When TaNb7N8 (Pmm2) (+1.5% uniaxial strain along [010]) is calculated with DFT-PBEsol, the near-Fermi-level density of states (DOS, window half-width ≈ 0.4 eV) is 0.197 states/eV per atom, the energy relative to the unstrained structure is 3.904 meV per atom and the σ (uniaxial, tension positive) is 8.492 GPa.

We ran PET-MAD-S 1.6+D3(BJ) (machine-learned potential) on trigonal tungsten molybdenum sulfide (W2MoS6) (P3m1, no. 156) ((0001) in-plane biaxial strain of -3%) and found that its volume is 17 Å^3/atom.

We ran PET-OMat-S (machine-learned potential) on monoclinic Rh-Ag-Cu compound RhAgCu4 (Cm, no. 8) and found that its B_0 is 145 GPa.

We ran DFT (r2SCAN) on NaBaTiBiO6 (F-43m) and found that its volume is 13 Å^3/atom.

We ran PET-OMAD-S (machine-learned potential) on cubic Mg-Cd compound Mg2Cd (Fm-3m, no. 225) (remark: without LO-TO splitting) and found that its highest-frequency Γ mode without LO–TO splitting is 189 1/cm.

We ran rVV10 on La2AsF2Cl (P4mm) (remark: doubtful: the gap is so narrow that the bands may be inverted) and found that its hole effective mass (harmonic mean over directions) is 0.315 m₀.

When WMoS2Te2 (Cm) (+1.5% biaxial strain in the (100) plane) is calculated with HSE06@PBE, the calculated lowest direct bandgap is 1.372 eV.

When B2 ruthenium aluminide ((001) in-plane biaxial strain of +2.4%) is calculated with DFT-PBEsol, the volume is 14 Å^3/atom. Experimentally, unstrained RuAl (Pm-3m) has a volume of 13.39 Å³/atom (diffraction).

We ran MACE-MPA-0 (machine-learned potential) on orthorhombic nickel aluminum arsenide (Ni2AlAs) (Pmn21, no. 31) and found that its Voigt–Reuss–Hill shear modulus is 46.50 GPa and its polycrystalline Young's modulus (Hill) is 124.8 GPa.

We ran revPBE on trigonal gallium yttrium nitride (GaYN2) (P3m1, no. 156) and found that its volume is 15 Å^3/atom.

We ran CHGNet 0.3.0 (machine-learned potential) on tetragonal barium tin titanium oxide (Ba3SnTi2O9) (P4/mmm, no. 123) ((100) in-plane biaxial strain of -1%) and found that its volume is 14 Å^3/atom.

We ran DFT-PBEsol on rocksalt lead sulfide (+1.5% strain applied along the [001] axis) and found that its energy relative to the unstrained structure is 2.473 meV per atom and its σ (uniaxial, tension positive) is 1.991 GPa.

We ran DFT (r2SCAN) on orthorhombic titanium vanadium germanide (TiVGe4) (F222, no. 22) ((001) in-plane biaxial strain of -0.8%) and found that its near-Fermi-level density of states (DOS, window half-width ≈ 0.2 eV) is 0.380 states/eV per atom.

We ran PET-MAD-S 1.6 (machine-learned potential) on monoclinic ordered ZrNbSi1.5Ge0.5 (Pm, no. 6) and found that its volume is 17 Å^3/atom.

We ran DFT-PBEsol on monoclinic ZrGe3O8 (Pm, no. 6) and found that its mass per unit volume is 4.492 g cm⁻³, its average nearest-neighbor distance is 1.813 angstrom, its cell parameter a is 5.068 angstrom, its length of lattice vector b is 3.779 angstrom, its cell length c is 8.438 angstrom and its β (conventional cell) is 90.91 degrees.

We ran DFT (r2SCAN) on trigonal lithium vanadium tungsten oxide (LiVW2O9) (P-3m1, no. 164) and found that its highest spin magnetic moment among all atomic sites is 0.000 μB.

We ran DFT (r2SCAN) on tetragonal tin titanium sulfide (SnTi3S8) (P-4, no. 81) (in the SnTi3Se8 lattice) (remark: doubtful) and found that its effective mass of electrons is 2.16 m₀.

We ran PET-MAD-S 1.6 (machine-learned potential) on orthorhombic Ru-Ir-Cu-Al compound Ru4IrCu3Al6 (Amm2, no. 38) ((001) in-plane biaxial strain of +1%) and found that its volume is 13 Å^3/atom.

When tetragonal CuO (cupric oxide) (P42/mmc, no. 131) is calculated with DFT (LDA), the volume is 10 Å^3/atom. Measurements on CuO (C2/c) find a volume of 10.13 Å³/atom (diffraction).

We ran WC on cubic TiSiO4 (titanium orthosilicate) (F-43m, no. 216) (at 4 gigapascals) (remark: doubtful) and found that its hole effective mass (harmonic mean over directions) is 1.621 m₀.

We ran DFT-PBE on Na2Mn2AsSb (P4mm) (remark: not the ground state) and found that its near-Fermi-level density of states (DOS, window half-width ≈ 0.2 eV) is 0.651 states/eV per atom, its spin polarization near the Fermi level is -22.87 % and its highest spin magnetic moment among all atomic sites is 2.396 μB.

We ran PET-OMat-S (machine-learned potential) on hexagonal InAs (indium arsenide) (P63/mmc, no. 194) and found that its volume is 24 Å^3/atom. Experimentally, InAs (F-43m) has a volume of 27.79 Å³/atom (diffraction).

When orthorhombic titanium ruthenium iridium oxide (TiRu2IrO8) (Cmm2, no. 35) is calculated with PET-OMat-S (machine-learned potential), the volume is 11 Å^3/atom.

When orthorhombic Cu-Ni-Ag-Sn compound CuNi3Ag2Sn2 (Pmm2, no. 25) is calculated with SevenNet-l3i5 (machine-learned potential), the B_0 is 122 GPa.